DFT results

AlScLa₂O₆ (R3̄, rhombohedral) by DFT (r2SCAN) (remark: doubtful) -> electron effective mass m* 2.85 m_0
beta-Sn₃N₄ by MACE-MPA-0 (machine-learned potential) -> elastic stiffness constant C44 27.87 GPa, Poisson's ratio νH in the Hill approximation 0.370, Vickers hardness HV from an empirical formula 5.521 GPa, polycrystalline longitudinal sound velocity 5.561 km s⁻¹, shear sound speed (polycrystalline) 2.527 km s⁻¹, Debye temperature from elastic constants 329.4 K; vs experiment: Sn3N4 (Fd-3m): Vickers hardness = 11 GPa (load 1 N)
Ru₂YSi₂ (I4/mmm, tetragonal), germanium replacing silicon, 1/10 substitution by DFT (PBEsol) -> near-Fermi-level density of states (DOS, window half-width ≈ 0.4 eV) 0.521 states/eV per atom
WHfO₅ (Pm, monoclinic), fluorine replacing oxygen (site 5 of 5), 1/20 substitution by DFT (r2SCAN) -> length of lattice vector a 3.807 angstrom, b lattice parameter 3.763 angstrom, c lattice constant 6.531 angstrom, average distance from the dopant site to its nearest neighbor 2.007 angstrom, ΔV_atom/V_atom -1.744 %
InTl₂SbS₄ (I4̄2m, tetragonal) by AM05 -> atomic volume 28.3 Å³ per atom
Ti₂ZrHfSi₈ (Cm, monoclinic) by DFT (PBEsol) -> mass density 5.431 g cm⁻³, average nearest-neighbor distance 2.521 angstrom, length of lattice vector a 7.177 angstrom, b lattice parameter 7.199 angstrom, c lattice constant 7.212 angstrom, interaxial angle β in the conventional cell 104.4 degrees
B33 NiZr(110) slab (Cmcm, orthorhombic), 9.3 Å thick layer by DFT (PBEsol) -> vacuum work function 3.02 eV
CuCoAl₂(110) slab (P4/mmm, tetragonal), 4.0 Å thick layer by DFT (PBEsol) -> average nearest-neighbor distance 2.473 angstrom, distance between the top and bottom atomic planes of the slab 2.054 angstrom, shortest nearest-neighbor distance 2.441 angstrom
ZnCd₂Te₃(112̄0) slab (P3m1, trigonal), 6.7 Å thick layer by PW91 (remark: doubtful: it includes the strain energy of another functional's geometry) -> surface energy 0.28 J/m2
CrMnAs2, (010) film, about 12 Å thick (on the ordered crystal's own axes), with V for the outermost Cr by revPBE -> near-Fermi-level density of states (DOS, window half-width ≈ 0.2 eV) 0.847 states/eV per atom, spin polarization ratio near the Fermi energy 8.92 %, largest single-site spin moment (m_max) 2.029 Bohr magnetons
Al₅Ni₂(100) slab (C2/m, monoclinic), 4.4 Å thick layer by DFT (PBEsol) -> near-Fermi-level density of states (DOS, window half-width ≈ 0.2 eV) 0.584 states/eV per atom
GaInS₃(112̄0) slab (R3c, rhombohedral), 6.4 Å thick layer by PET-OMAD-S (machine-learned potential) -> surface energy 0.37 J/m2
Sc2Pt (Pnma), (001) surface, 4.1 Å film by DFT (PBE) -> near-Fermi-level density of states (DOS, window half-width ≈ 0.4 eV) 0.950 states/eV per atom
B1 BaTe, neutral hydrogen in an interstitial position, supercell of 32 atoms, under tellurium-rich conditions by AM05 (remark: doubtful: it includes the strain energy of another functional's geometry) -> defect formation energy 1.57 eV
GaInSb₂ (P3m1, trigonal), zinc replacing gallium, 1/9 substitution by DFT (PBEsol) -> calculated energy of the lowest unoccupied state relative to the highest occupied state 0.000 eV
PtRb₃O₂(100) slab (P4₂/mnm, tetragonal), 13.0 Å thick layer by DFT (PBE) -> vacuum work function 2.01 eV
GaScN₂ (R3̄m, rhombohedral), germanium replacing gallium, 1/7 substitution by DFT (PBE) -> substitution energy 1.69 eV
ScGdO₃ (Pnma, orthorhombic) by DFT (PBE) -> calculated band gap 3.19 eV
Al₃As₂Sb(112̄0) slab (P3m1, trigonal), 4.1 Å thick layer by r²SCAN+rVV10 -> ionization energy 5.75 eV
NbMoAs4 (C2/m), (100) surface, 16.8 Å film by r²SCAN+rVV10 -> calculated band gap 0.00 eV
AlYIn₂N₄ (P3m1, trigonal), neutral indium vacancy (site 2 of 2), +1.5% biaxial strain in the (0001) plane of the ordered structure, 32-atom supercell by DFT (PBE) -> total spin moment per cell 3.001 Bohr magnetons
SnGeSeTe (Pm, monoclinic) by HSE06@PBE -> calculated lowest direct band-gap energy E_dir 0.867 eV
Sn₈CdAu(010) slab (C222, orthorhombic), 17.7 Å thick layer by DFT (PBEsol) (remark: doubtful) -> near-Fermi-level density of states (DOS, window half-width ≈ 0.2 eV) 0.387 states/eV per atom
PtSnZr₂S₈ (C2/m, monoclinic) by DFT (LDA) -> calculated lowest direct band-gap energy E_dir 0.830 eV
Ag₂ReCl₆ (R3̄, rhombohedral), neutral oxygen in an interstitial position, cell size N_atoms = 36 by HSEsol (remark: not the ground state; doubtful) -> calculated max. energy gap near EF 1.280 eV, calculated energy of the lowest unoccupied state relative to the highest occupied state 1.280 eV, total spin moment per cell 8 Bohr magnetons, largest single-site spin moment (m_max) 2.591 Bohr magnetons
ScB₇N₈ (Cm, monoclinic), neutral nitrogen vacancy (site 4 of 8), cell size N_atoms = 48 by DFT (PBE) -> largest single-site spin moment (m_max) 0.463 Bohr magnetons
Pt₂GeSi (Pmn2₁, orthorhombic) by DFT (PBEsol) -> mass density 13.12 g cm⁻³, average nearest-neighbor distance 2.457 angstrom, length of lattice vector a 3.631 angstrom, b lattice parameter 5.705 angstrom, c lattice constant 5.998 angstrom, avg. distance from Pt to its 10 NNs 2.703 angstrom
In4GaSb5 (I-4m2) by MACE-MPA-0 (machine-learned potential) -> lowest zone-center optical phonon frequency (negative if imaginary) 36.78 cm⁻¹
In₅PAs₄(112̄0) slab (R3m, rhombohedral), 8.6 Å thick layer by DFT (PBEsol) -> calculated band gap 0.91 eV
Pb4GeSeTe4 (R3m) by DFT (PBEsol) -> hole effective mass mh* harmonically averaged over directions 0.207 m_0
low cristobalite (SiO₂), neutral oxygen vacancy, cell size N_atoms = 24 by PBE0@PBE -> calculated max. energy gap near EF 7.792 eV, calculated energy of the lowest unoccupied state relative to the highest occupied state 7.792 eV; vs experiment: undoped SiO2 (amorphous, fused silica): band gap = 9.0 eV (298 K)
M'-YTaO4 (P2/c), neutral Y-on-Ta antisite, 24-atom cell by mBJ -> total spin moment per cell 2 Bohr magnetons, largest single-site spin moment (m_max) 0.707 Bohr magnetons